DFT results

Compound & Symmetry & Case & Method & Formation energy from the elements [eV atom⁻¹] & experiment \\
\hline
Hf$_{4}$FeN$_{2}$ & Cmcm & - & DFT (r2SCAN) & -1.18 & - \\
Mg8Cd4Zn3SnS16 & Cm & no spin & r²SCANh & -1.22 & - \\
La$_{2}$BiO$_{5}$ & P2$_{1}$/c & - & DFT (r2SCAN) & -2.73 & - \\
Sm3Hg5In & P63/mcm & - & DFT (r2SCAN) & -0.56 & - \\
SrAg5 & P6/mmm & - & DFT (r2SCAN) & -0.18 & - \\
Ba$_{8}$CoNb$_{7}$O$_{28}$ & Cm & - & DFT (r2SCAN) & -2.89 & - \\
ZnSe & P6$_{3}$mc & - & r²SCAN+rVV10 & -0.83 & ZnSe (F-43m): formation enthalpy -163 kJ/mol (298 K) \\
PbGe7 & P-43m & - & DFT (LDA) & 0.12 & - \\
Ba$_{2}$CoO$_{4}$ & Pnma & - & DFT (r2SCAN) & -2.29 & - \\
NaSr$_{3}$NbO$_{6}$ & R$\bar{3}$c & - & r²SCAN+rVV10 & -3.03 & - \\
Ta2Fe3Ge & P63/mmc & - & DFT (r2SCAN) & -0.24 & - \\
KBa$_{4}$O$_{5}$ & Immm & - & r²SCAN+rVV10 & -2.45 & - \\
AgGa$_{5}$S$_{8}$ & F$\bar{4}$3m & - & DFT (r2SCAN) & -0.64 & - \\
Mg15PbSn16As16P16 & C2 & - & HSEsol & -0.33 & - \\
W$_{3}$B$_{2}$ & Cmmm & - & DFT (r2SCAN) & -0.29 & - \\
La$_{12}$Ni$_{6}$O$_{25}$ & C222 & - & DFT (r2SCAN) & -2.92 & - \\
CaZn$_{4}$S$_{5}$ & P3m1 & - & DFT (r2SCAN) & -1.15 & - \\
Y$_{3}$Ni$_{6}$Zn$_{5}$ & Immm & - & DFT (r2SCAN) & -0.38 & - \\
BaAgScTe$_{3}$ & Cmcm & - & r²SCANh & -1.40 & - \\
Mn4RuGe3 & P-31m & - & DFT (r2SCAN) & -0.23 & - \\
WO(SO$_{4}$)$_{2}$ & P2$_{1}$/c & - & DFT (r2SCAN) & -1.56 & - \\
TiS & P4/nmm & - & DFT (r2SCAN) & -1.48 & TiS (P63/mmc): formation enthalpy -269.8 kJ/mol (thermochemical tables of Kubaschewski et al.) \\
MgHgSi2As4 & I-4 & - & HSEsol & -0.24 & - \\
Ta$_{5}$W & C2/m & - & DFT (r2SCAN) & -0.04 & - \\